ZnV₂N(11-20) slab (#166), 7.1 Å film | DFT-PBEsol | computed band gap 0.0 eV
PdNiIn3 (P-3m1), (10-10) surface, 11.5 Å film | DFT-r2SCAN | density of states within about 0.2 eV of the Fermi level 0.444 states/eV per atom
Pt2SSe2Te (Pm), Sb substituting for Te (site 2 of 2), 1 in 4 | HSE06+D3(BJ) | substitution energy 0.0 eV
TaHfScO₆(100) slab (#102), 4.8 Å film | DFT (LDA) (remark: doubtful: it includes the strain energy of another functional's geometry) | surface energy 1.5 J/m2
FeRhNi2 (I4/mmm), (100) surface, 8.9 Å film | DFT (LDA) | magnetic moment 1.2 μB/atom
SnAuSb₂ (#122), substitutional Si impurity at the Sn site, 1 in 8 | MACE-MPA-0 (machine-learned potential) | substitution energy 0.4 eV
VK₂Br₆(111) slab (#225), 17.6 Å film | DFT (LDA) | work function 5.7 eV
stannite SnZnCu₂S₄, substitutional Ru impurity at the Sn site, 1 in 4 | GW (G₀W₀@r²SCAN) | computed widest gap near the Fermi level 0.479 eV | computed gap between filled and empty levels 0.479 eV
GaMnMoC(11-20) slab (#164), 4.4 Å film | r²SCAN+rVV10 | density of states within about 0.2 eV of the Fermi level 0.433 states/eV per atom | spin polarisation near the Fermi level -3.18 % | largest spin moment on one atom 3.128 μB
Mo₂W₂Nb₃ (#69) | PBEsol+DMFT | computed band gap 0.0 eV
SbGaTe3 (P21/m), sheet, 2 layers | DFT-r2SCAN | ionization potential 4.8 eV
Ti₂Al₂GeO₉ (#12), substitutional P impurity at the O site (site 3 of 7), 1 in 18 | r²SCAN50 (remark: doubtful) | computed widest gap near the Fermi level 1.224 eV | computed gap between filled and empty levels 0.000 eV | net spin moment of the cell 0.333 μB | largest spin moment on one atom 0.188 μB
SnRaLi₂Se₄(100) slab (#121), 3.6 Å film | DFT-HSE06 | electron affinity 3.5 eV
Pd₂V, slab model of the (100) surface, about 12 Å thick, with Ni for the outermost Pd | DFT-HSE06 | computed band gap 0.0 eV
Ti₂CrGe₂ (#127) | DFT-r2SCAN | lattice constant a 6.427 Å | lattice constant c 3.598 Å
SrCuGe (I41md), (110) surface, 4.6 Å film | DFT-HSE06 (remark: doubtful: it includes the strain energy of another functional's geometry) | surface energy 0.8 J/m2
CaSrGe(100) slab (#129), 22.0 Å film | LAK | ionization potential 3.0 eV
ZnIn2Se4 (P-42m) | DFT-r2SCAN | volume 27 Å³/atom [experiment: ZnIn2Se4 (I-4): volume 26.60 Å³/atom (diffraction)]
Mo₃K₂As₃ (#187), substitutional Ge impurity at the As site (site 1 of 2), 1 in 12 | DFT-r2SCAN | lattice constant a 10.19 Å | lattice constant c 4.442 Å | mean distance from the doped site to its 4 nearest neighbours 2.621 Å | change in volume per atom 0.330 %
HgCu₂GeS₃Se (#8), substitutional As impurity at the Se site, 1 in 4 | DFT (LDA) | computed gap between filled and empty levels 0.000 eV
Nb₄Ba₅O₁₅ (#164), substitutional Li impurity at the Nb site (3-fold site), 1 in 4 | r²SCAN+rVV10 | net spin moment of the cell 2 μB | largest spin moment on one atom 0.606 μB
SnPd₅(10-10) slab (#155), 6.9 Å film | DFT-HSE06 | work function 4.7 eV
reidite (ZrSiO₄), substitutional Co impurity at the Si site, 1 in 4 | evGW0@r²SCAN (remark: doubtful) | computed widest gap near the Fermi level 2.806 eV [experiment: undoped ZrSiO4 (amorphous): band gap 6.0 eV]
ordered Sn₀.₈Ge₀.₂S₀.₈Se₁.₂ (#156), substitutional In impurity at the Sn site (site 2 of 4), 1 in 12 | HSE06+D3(BJ) | computed widest gap near the Fermi level 0.452 eV | computed gap between filled and empty levels 0.000 eV
Al₆Fe (#63), substitutional Hf impurity at the Al site (site 2 of 3), 1 in 24 | DFT-HSE06 | substitution energy -0.2 eV
Al₂PdRu (#65) | PBEsol+DMFT | largest lasting moment of a d shell in the paramagnet 0.059 μB | largest instantaneous moment of a d shell 1.345 μB | mass enhancement of the quasiparticles 1.037
Pb₂Si₂GeC₃ (#38) | DFT (LDA) | density of states within about 0.4 eV of the Fermi level 0.310 states/eV per atom
SnCsF₂Br (#8), neutral Li interstitial defect, 35-atom cell | DFT-HSE06 | computed widest gap near the Fermi level 2.041 eV | computed gap between filled and empty levels 1.447 eV | net spin moment of the cell 1 μB | largest spin moment on one atom 0.102 μB
Na2CdSiSeS3 (Cm) | HSEsol | computed band gap 3.3 eV
Mo₃N₂(10-11) slab (#166), 7.3 Å film | mBEEF | work function 4.5 eV
Ge₄Bi₃InTe₁₀ (#6), neutral Ge-on-Te antisite defect (site 10 of 10), 36-atom cell | DFT-r2SCAN (remark: doubtful: the average over energy may be far from the value at the Fermi level itself, and can even change the other way) | density of states within about 0.4 eV of the Fermi level 0.254 states/eV per atom
CoSr₂Ge₂O₇ (#113), neutral Co-on-Sr antisite defect, 48-atom cell | DFT-PBEsol | net spin moment of the cell 15 μB | largest spin moment on one atom 2.454 μB